First-principles data

half-Heusler TiNiSi was studied in PET-OMAD-S (machine-learned potential), where its bulk modulus equals 154 GPa. Within PBEsol, cubic BN (space group #216) (+1% biaxial strain in the (111) plane) is found to have a bulk modulus of 360 GPa. Measurements on unstrained BN (zinc blende, F-43m) find a bulk modulus of 400 GPa (Brillouin scattering). tetragonal GaAlAs2 (space group #115) (on the lattice of GaAlP2) was studied in PET-OMat-S (machine-learned potential), where its bulk modulus equals 107 GPa. Within PBEsol, monoclinic Cu3AlGa2O6 (space group #12) is found to have a bulk modulus of 172 GPa. Within PBEsol, L12 ZrIr3 (space group #221) is found to have a bulk modulus of 298 GPa. Within PBEsol, trigonal Hf2TiSi3 (space group #164) is found to have a bulk modulus of 122 GPa. tetragonal InSc2N3 (space group #119) was studied in PBEsol, where its bulk modulus equals 144 GPa. Within PBEsol, CsCl-type RuSi is found to have a bulk modulus of 279 GPa. Within r2SCAN, trigonal Hf2WCN2 (space group #156) is found to have a bulk modulus of 287 GPa. Within PET-OMat-S (machine-learned potential), MoVC (space group P3m1) is found to have a bulk modulus of 235 GPa. Within PBEsol, tetragonal BeZnS2 (space group #115) is found to have a bulk modulus of 88 GPa. tetragonal HgAl2Se4 (space group #82) (on the lattice of HgAl2S4) was studied in PBEsol, where its bulk modulus equals 71 GPa. In the lab, unstrained HgAl2Se4 (defect chalcopyrite, I-4) shows a bulk modulus of 66 GPa. Within LDA, trigonal CdBeSSe (space group #156) is found to have a bulk modulus of 71 GPa. tetragonal Co2HfSi2 (space group #139) was studied in PBEsol, where its bulk modulus equals 207 GPa. Within PBEsol, trigonal HfWSi (space group #156) is found to have a bulk modulus of 165 GPa. Within PBEsol, tetragonal AlBP2 (space group #115) is found to have a bulk modulus of 116 GPa.